Volume: theory against experiment

Ti4Cu2O (Fd-3m)
- calculated, r2SCAN meta-GGA: 13.19 Å³/atom
- expt.: 13.35 Å³/atom (diffraction)

Lu2Te5O13 (P-1)
- calculated, r2SCAN+rVV10: 14.65 Å³/atom
- calculated, r2SCAN+D4: 14.8 Å³/atom
- expt.: 14.93 Å³/atom (diffraction)

HfSiTe (P4/nmm)
- calculated, PET-OMAD-S (machine-learned potential): 21.28 Å³/atom
- calculated, DFT (PBEsol): 20.98 Å³/atom
- calculated, rev-vdW-DF2: 21.94 Å³/atom
- calculated, r2SCAN meta-GGA: 23 Å³/atom
- calculated, MACE-MPA-0 (machine-learned potential): 21.92 Å³/atom
- calculated, PBE+D3(BJ): 20.76 Å³/atom
- calculated, DFT (PBE): 23.06 Å³/atom
- calculated, r2SCAN+D4: 22.45 Å³/atom
- expt.: 21.84 Å³/atom (diffraction)

SrMgSn (Pnma)
- calculated, HSE06 hybrid DFT: 29.62 Å³/atom
- calculated, mBEEF: 29.58 Å³/atom
- calculated, DFT (PBEsol): 28.71 Å³/atom
- calculated, r2SCAN meta-GGA: 29.61 Å³/atom
- calculated, DFT-LDA: 27.55 Å³/atom
- calculated, DFT (PBE): 30 Å³/atom
- calculated, r2SCAN+rVV10: 29.23 Å³/atom
- calculated, PET-OMat-S (machine-learned potential): 29.94 Å³/atom
- expt.: 29.35 Å³/atom (diffraction)

C9H8BrNO2 (P-1)
- calculated, rVV10: 10.14 Å³/atom
- calculated, r2SCAN+rVV10: 10.04 Å³/atom
- calculated, HSE06+D3: 10.62 Å³/atom
- calculated, r2SCAN+D3(BJ): 10.19 Å³/atom
- calculated, r2SCAN+D4: 10.3 Å³/atom
- expt.: 11.08 Å³/atom (296 K, diffraction)

C5H6N2OSe (P21/c)
- calculated, r2SCAN+rVV10: 9.98 Å³/atom
- expt.: 10.35 Å³/atom (120 K, diffraction)

CaMg2 (P63/mmc)
- calculated, DFT-LDA: 26.35 Å³/atom
- calculated, DFT (PBE): 28.29 Å³/atom
- calculated, HSE06 hybrid DFT: 28.51 Å³/atom
- calculated, r2SCAN meta-GGA: 28.26 Å³/atom
- calculated, r2SCAN+D3: 27.61 Å³/atom
- calculated, PBE0: 28.53 Å³/atom
- calculated, SCAN: 27.96 Å³/atom
- calculated, DFT (PBEsol): 27.61 Å³/atom
- expt.: 28.62 Å³/atom (diffraction)
- expt.: 28.74 Å³/atom (293 K, diffraction)

FeOCl-type ZrNBr
- calculated, HSE06 hybrid DFT: 23.95 Å³/atom
- calculated, r2SCAN+rVV10: 21.49 Å³/atom
- calculated, PET-OMAD-S+D3(BJ) (machine-learned potential): 20.11 Å³/atom
- calculated, r2SCAN meta-GGA: 22.44 Å³/atom
- calculated, DFT (PBE): 24.64 Å³/atom
- calculated, HSE06+D3(BJ): 20.63 Å³/atom
- calculated, DFT-LDA: 20.48 Å³/atom
- calculated, r2SCAN+D3: 21.51 Å³/atom
- expt.: 21.37 Å³/atom (diffraction)

K3EuGe3O8(OH)2 (Pnma)
- calculated, r2SCAN meta-GGA: 15.05 Å³/atom
- expt.: 15.11 Å³/atom (296 K, diffraction)

SmCoB5O10 (P21/c)
- calculated, r2SCAN+U: 9.07 Å³/atom
- expt.: 9.06 Å³/atom (diffraction)

C6H5ClN2O2 (P-1)
- calculated, r2SCAN+rVV10: 10.25 Å³/atom
- expt.: 11.07 Å³/atom (295 K, diffraction)

C22H14N2 (P-1)
- calculated, r2SCAN+rVV10: 10.47 Å³/atom
- expt.: 11.31 Å³/atom (173 K, diffraction)

C6H8F12N4Ta2 (P21/c)
- calculated, r2SCAN+rVV10: 10.9 Å³/atom
- expt.: 11.67 Å³/atom (223 K, diffraction)

C6H18Cl2N18NiO4 (P3)
- calculated, r2SCAN+rVV10: 9.05 Å³/atom
- expt.: 9.35 Å³/atom (298 K, diffraction)

CsCl-type RhGa
- calculated, HSE06 hybrid DFT: 13.48 Å³/atom
- calculated, RPBE: 14.3 Å³/atom
- calculated, PBE0: 13.49 Å³/atom
- calculated, r2SCANh: 13.41 Å³/atom
- calculated, DFT (PBE): 13.99 Å³/atom
- calculated, r2SCAN meta-GGA: 13.54 Å³/atom
- calculated, GAM: 13.95 Å³/atom
- calculated, DFT-LDA: 13.15 Å³/atom
- expt.: 13.55 Å³/atom (diffraction)

L10 VIr (P4/mmm)
- calculated, SCAN: 13.27 Å³/atom
- calculated, r2SCAN meta-GGA: 13.7 Å³/atom
- calculated, optB88-vdW: 13.9 Å³/atom
- calculated, DFT-LDA: 13.16 Å³/atom
- calculated, DFT (PBEsol): 13.46 Å³/atom
- calculated, DFT (PBE): 13.89 Å³/atom
- calculated, HSE06 hybrid DFT: 13.44 Å³/atom
- calculated, SOGGA: 13.36 Å³/atom
- expt.: 14.00 Å³/atom (diffraction)
- expt.: 13.79 Å³/atom (diffraction)